Computed values

[PBE] zeta-FeZn₁₃, -1% biaxial strain in the (001) plane (remark: doubtful): strain energy E_s = 1.714 meV atom⁻¹
[HSE06] calcium hexaboride (Pm3̄m, #221), +2.4% biaxial strain in the (110) plane, other dimensions held (remark: doubtful: the step to a band edge, which was taken from another method's bands, may not hold here): theoretical E_g = 0.54 eV; vs measured: unstrained CaB6 (cubic hexaboride, Pm-3m): band gap 1.15 eV (single crystal, ARPES combined with RIXS and x-ray absorption)
[r2SCAN] NiWZr (Imma, #74), spins alternating (110) planes: volume per atom = 16.3 Å³/atom
[GW (G0W0 from PBE)] Si (C2/m), +3.6% uniaxial strain along [100]: theoretical E_g (direct) = 1.070 eV; vs measured: unstrained Si (Fd-3m): smallest direct gap 3.48 eV
[GFN1-xTB (tight binding)] C₅MoSi₄ (P3m1, #156), +2.4% uniaxial strain along [11-20]: volume per atom = 12.0 Å³/atom
[PBE+D3(BJ)] AgGaH₄O₄ (P2/m, #10), at 3 GPa: longest O bond length in the first coordination shell = 0.980 Å, volume change = -6.679 %
[PBEsol] AlFe₄GaO₈ (F4̄3m, #216): volume per atom = 10.2 Å³/atom
[PBEsol] BeZn3S4 (P3m1): effective mass of electrons = 0.21 m0
[PBE] AuNi2 (I4/mmm), spins alternating (100) planes (remark: doubtful: it includes the strain energy of another functional's geometry): total energy minus that of the run with ferromagnetic starting moments = 33.86 meV per Ni atom
[PBE0@PBE] CdGe₂MgO₆ (R3, #146), at 6 GPa: theoretical E_g = 5.20 eV
[MACE-MPA-0 (machine-learned potential)] CdHgS₃Zn (P3m1, #156): incompressibility = 54 GPa
[PBEsol] molybdenum diselenide, two-dimensional structure (remark: doubtful): effective mass of electrons = 0.54 m0
[MACE-MPA-0 (machine-learned potential)] CdCuCl4 (I-4): heat of formation = -0.88 eV per atom
[PBE+U] CdO₄VZn (P4₃22, #95): volume per atom = 12.1 Å³/atom
[SevenNet-0 (machine-learned potential)] MnTi₃ (Pm3̄m, #221) (remark: doubtful: the cell is unstable against strain in DFT): c11 = 84.30 GPa, c12 = 87.85 GPa, c44 = 30.87 GPa
[r2SCAN] MoS₂Se₂W (P6̄m2, #187): orientationally averaged effective hole mass (harmonic average) = 0.713 m0
[HSE06@PBE] Na2HgO2 (I4/mmm): theoretical E_g (direct) = 3.279 eV
[PBEsol] As₄B₂Ba₃ (P2₁2₁2₁, #19), -2% biaxial strain in the (010) plane: orientationally averaged effective hole mass (harmonic average) = 1.234 m0, strain energy E_s = 3.799 meV atom⁻¹, average in-plane normal stress (+ tensile, − compressive) = -1.035 GPa
[r2SCAN] Pb3Ti2SnO9 (Pm), +2.25% biaxial strain in the (001) plane: theoretical E_g (direct) = 2.527 eV
[PBE] Si₇Sn (R3, #146): frequency of the lowest Γ-point optical mode (negative values denote imaginary frequencies) = 94.23 1/cm
[rev-vdW-DF2] CaO₆PbTi₂ (P4/mmm, #123) (remark: doubtful: it includes the strain energy of another functional's geometry): heat of formation = -2.93 eV per atom
[PET-OMAD-S (machine-learned potential)] N₂TaV (P6̄m2, #187), +2% biaxial strain in the (0001) plane: frequency of the lowest Γ-point optical mode (negative values denote imaginary frequencies) = 205.6 1/cm
[EAM (force field)] CuTa₃ (Pm3̄m, #221) (remark: without LO-TO splitting): highest Γ-point phonon frequency = 199 1/cm
[SevenNet-0 (machine-learned potential)] hcp Cu (P63/mmc), -0.8% biaxial strain in the (0001) plane (remark: without LO-TO splitting): highest Γ-point phonon frequency = 236 1/cm
[r2SCAN+rVV10] orthorhombic germanium selenide (remark: doubtful: it includes the strain energy of another functional's geometry): heat of formation = -0.20 eV per atom; vs measured: formation enthalpy -50.3 kJ/mol (298.15 K, fluorine combustion calorimetry)
[LDA] As₃Ca₆P (R3̄m, #166) (remark: without LO-TO splitting): highest Γ-point phonon frequency = 274 1/cm
[PBEsol] β-tridymite silica, +0.8% uniaxial strain along [0001]: volume per atom = 17.2 Å³/atom; vs measured: unstrained SiO2 (P63/mmc): volume 15.23 Å³/atom (diffraction)
[PBE] GeNi₂Si₃Zr₂ (Pm, #6): density = 6.069 g cm⁻³, mean nearest-neighbour (NN) spacing = 2.468 Å, lattice constant a = 6.076 Å, b-axis length = 3.005 Å, unit-cell parameter c = 6.846 Å, ∠(a, c) of the conventional cell = 90.65 deg
[PBEsol] Si2As2O (Cmc21): effective mass of electrons = 0.37 m0
[rVV10] Cu₃O₈Sn₅ (P4mm, #99): heat of formation = -1.10 eV per atom
[GLLB-SC] PbZnSe2 (P3m1): orientationally averaged effective hole mass (harmonic average) = 0.491 m0
[HSE06@PBE] Cd₂Te₃Zn (Cm, #8), +1% uniaxial strain along [001]: theoretical E_g = 1.28 eV